Computed values

[r2SCAN+U+rVV10] InV(BF4)F2 (space group P1): modulus of rigidity (G) = 6.9 GPa, Young's modulus = 17.6 GPa, Poisson's ratio = 0.27, ρ_calc = 3.44 g/cm^3, hydrostatic bulk modulus = 6.9 GPa, A^U = 10
[DFT-r2SCAN] Sc7Al (space group No. 225): modulus of rigidity (G) = 33.8 GPa, Young's modulus = 85.2 GPa, Poisson's ratio = 0.26, ρ_calc = 3.02 g/cm^3, hydrostatic bulk modulus = 59.1 GPa, A^U = 1.9
[DFT-r2SCAN] SnO (space group No. 19): modulus of rigidity (G) = 15.0 GPa, Young's modulus = 37.4 GPa, Poisson's ratio = 0.25, ρ_calc = 5.69 g/cm^3, hydrostatic bulk modulus = 24.2 GPa, A^U = 1.1 [measured: SnO (P4/nmm): density = 6.53 g/cm³ (specific gravity), bulk modulus = 35 GPa (powder, energy-dispersive X-ray diffraction under pressure)]
[DFT-r2SCAN] AuSn2 (space group No. 58): modulus of rigidity (G) = 17.7 GPa, Young's modulus = 48.9 GPa, Poisson's ratio = 0.38, ρ_calc = 9.50 g/cm^3, hydrostatic bulk modulus = 66.2 GPa, A^U = 8.3 [measured: AuSn2 (Pbca): Young's modulus = 103 GPa (interfacial layer, nanoindentation), density = 10.168 g/cm³ (296.9 K, specific gravity of alloy at this composition)]
[r2SCAN+U] BiFeO4 (space group No. 65): modulus of rigidity (G) = 81.4 GPa, Young's modulus = 212 GPa, Poisson's ratio = 0.30, ρ_calc = 7.53 g/cm^3, hydrostatic bulk modulus = 173 GPa, A^U = 1.6
[DFT-r2SCAN] ZnPd3O6 (space group No. 65): modulus of rigidity (G) = 54.9 GPa, Young's modulus = 151 GPa, Poisson's ratio = 0.38, ρ_calc = 7.28 g/cm^3, hydrostatic bulk modulus = 202 GPa, A^U = 6.0
[DFT-r2SCAN] Sc6O (space group No. 62): modulus of rigidity (G) = 38.0 GPa, Young's modulus = 96.9 GPa, Poisson's ratio = 0.27, ρ_calc = 3.24 g/cm^3, hydrostatic bulk modulus = 71.4 GPa, A^U = 0.35
[r2SCAN+rVV10] La3Pd3Te4 (space group No. 220): modulus of rigidity (G) = 29.8 GPa, Young's modulus = 79.8 GPa, Poisson's ratio = 0.34, ρ_calc = 8.19 g/cm^3, hydrostatic bulk modulus = 82.3 GPa, A^U = 0.00